According to DFT-LDA, Au₂In₂Sn (P3m1) has a density of electronic states g(E) within roughly 0.2 eV on either side of the Fermi level of 0.399 states/eV per atom.

At the r2SCAN meta-GGA level, Zr₄SnC₂Se (P6̄m2) (-2.25% biaxial strain parallel to (0001)) shows a strain along the (0001) plane normal of 1.588 %.

According to LAK, Ba₂Cu₂BiSbF₂ (P4mm) has a density of electronic states g(E) within roughly 0.2 eV on either side of the Fermi level of 0.347 states/eV per atom.

According to rev-vdW-DF2, TiSnPtSe6 (P3m1) has a density of electronic states g(E) within roughly 0.2 eV on either side of the Fermi level of 0.247 states/eV per atom.

According to PET-OMAD-S (machine-learned potential), TaAu₃ (I4/mmm) has an incompressibility of 202 GPa.

According to HSE06 hybrid DFT, VNb3Mo3Al (R3) (remark: doubtful: it includes the strain energy of another functional's geometry) has a formation enthalpy of -0.16 eV/atom.

According to MACE-MPA-0 (machine-learned potential), TiV3O8 (Pm) (+2.4% shear strain between [100] and [010]) has an energy relative to the unstrained structure of 0.558 meV atom⁻¹ and a shear stress component of 0.439 GPa.

According to LAK, BaVCoP2 (I-4m2) (at 6 GPa) has a magnetic moment of 0.50 μB/atom.

According to rev-vdW-DF2, MoO₃-II ([100] axis strained uniaxially by +1.5%) has a cell volume per atom of 12.8 Å³/atom. When unstrained MoO3 (Pnma) is measured, the volume is 12.68 Å³/atom (diffraction).

According to GGA-PBEsol, Fe₇Ni (Pmmm) (-1% biaxial strain parallel to (100)) has a calculated bandgap energy of 0.00 eV.

At the GGA-PBEsol level, CuAl2-type Cr₂B (+2% biaxial strain parallel to (001)) shows a calculated bandgap energy of 0.00 eV. In the lab, unstrained Cr2B (tetragonal, I4/mcm) shows a band gap of 0 eV (metallic, no gap).

At the PET-OMat-S (machine-learned potential) level, InB₃Al₄N₈ (R3m) shows an isotropic shear modulus μ (Hill approximation) of 51.22 GPa, a VRH Young's modulus of 142.0 GPa, an elastic constant C11 of 251.0 GPa, an elastic constant C12 of 226.6 GPa, an elastic constant C13 of 96.34 GPa and an elastic constant C33 of 553.8 GPa.